First-principles data

Formula  Space group  System  experimental value  Theory  Remark  Result
MoHfCN  R3m, #160  -  -  DFT-PBE  -  density 11.12 g/cm³; mean distance to the nearest neighbour 2.204 Å; lattice constant a 3.167 Å; lattice constant c 15.50 Å; mean distance from the Hf site to its 6 nearest neighbours 2.251 Å
GaIn3P2As2  Cm, #8  uniaxially strained by -0.5% along [010]  -  MACE-MPA-0 (machine-learned potential)  -  energy relative to the unstrained cell 0.149 meV/atom; uniaxial stress, positive in tension -0.358 GPa
Heusler Ru2TiSn  Fm-3m  on the lattice of Ru2FeSn  -  MACE-MPA-0 (machine-learned potential)  -  shear modulus (Hill average) 121.9 GPa; Young's modulus (Hill average) 313.3 GPa; elastic constant C11 392.0 GPa; elastic constant C12 168.2 GPa; elastic constant C44 129.1 GPa; Poisson's ratio (Hill average) 0.285
Mn7Na5O16  P2/m, #10  -  -  PBE+U  -  lattice constant a 6.214 Å; lattice constant b 5.966 Å; lattice constant c 8.840 Å; β of the conventional cell 92.30 °
Al3B5N8  Imm2, #44  under 3 GPa  -  rev-vdW-DF2  -  longest distance from N to its first shell of neighbours 1.626 Å; change in volume -6.576 %
BaGeF6  R-3m, #166  biaxial ε∥ = +0.8%, (0001) plane  unstrained BaGeF6 (BaSiF6 type, R-3m): a = 7.3, c = 7.11 Å; unstrained BaGeF6 (R-3m): density = 4.56 g/cm³  DFT-PBE  -  lattice constant a 7.557 Å; lattice constant c 7.188 Å; density 4.539 g/cm³; mean distance to the nearest neighbour 1.969 Å; shortest distance from F to its first shell of neighbours 1.837 Å; longest distance from F to its first shell of neighbours 1.837 Å
SnGeSb4Te8  -  sheet, +0.8% uniaxial strain in its plane, at right angles to a shortest lattice vector  -  PET-OMat-S (machine-learned potential)  -  energy relative to the unstrained cell 0.235 meV/atom; uniaxial stress, positive in tension 0.393 N/m
PbGe3  P63mc, #186  -  -  DFT-PBEsol  -  density of states within about 0.2 eV of the Fermi level 0.174 states/eV per atom
GeHf3O8  P-4m2  -  -  DFT-PBEsol  -  volume 27.3 Å³/atom
CdCl2-type CoCl2  -  -  volume = 21.09 Å³/atom (diffraction)  rev-vdW-DF2  -  volume 19.9 Å³/atom
NbZrN2  P4/mmm, #123  biaxial ε∥ = +1.2%, (001) plane  -  DFT-r2SCAN  without LO-TO splitting  top optical phonon 508 cm-1
AgInOTe  P3m1  on the lattice of AgInOSe  -  PBE+D3(BJ)  doubtful  mean Fermi velocity 4.704 10⁵ m/s
TiCsBr3  P63/mmc, #194  -  -  revPBE  -  net moment 0.30 μB/atom
CrTaC2  R-3m, #166  -  -  DFT-PBEsol  -  energy of formation -0.25 eV/atom
GeBi2Te4  -  two-dimensional structure, in-plane strain: +3%, biaxial  -  DFT-r2SCAN  -  electron affinity 4.58 eV
V2Na2O3F2  C2/m, #12  -  -  PBE+U  -  largest spin moment on one atom 1.840 μB
In2AlN3  P-3m1, #164  -  -  DFT-PBEsol  -  volume 11.1 Å³/atom
hexagonal WO3  P6/mmm  -  -  DFT-r2SCAN  doubtful: it includes the strain energy of another functional's geometry  energy relative to the Pbcm structure 45.17 meV/atom
Th2S3-type Ti2O3  -  biaxial ε∥ = +1%, (001) plane  unstrained Ti2O3 (R-3c): volume = 10.53 Å³/atom (diffraction)  DFT-PBE  -  volume 9.3 Å³/atom
Mg3SSe2  P-3m1, #164  -  -  DFT-r2SCAN  -  density 3.749 g/cm³; mean distance to the nearest neighbour 2.676 Å; lattice constant a 3.800 Å; lattice constant c 9.310 Å; mean distance from the Mg site to its 6 nearest neighbours 2.688 Å
V4P  Pm-3m, #221  -  -  DFT-r2SCAN  doubtful  density of states within about 0.2 eV of the Fermi level 1.496 states/eV per atom
Ga2SeS  P-6m2  -  -  PET-OMat-S+D3(BJ) (machine-learned potential)  -  bulk modulus 33 GPa
1T-PdTe2  -  under 3 GPa  -  DFT-PBE  doubtful  mean Fermi velocity 6.243 10⁵ m/s
Al2GaBAs4  Cm, #8  uniaxially strained by +0.8% along [100]  -  SevenNet-l3i5+D3(BJ) (machine-learned potential)  -  volume 20.4 Å³/atom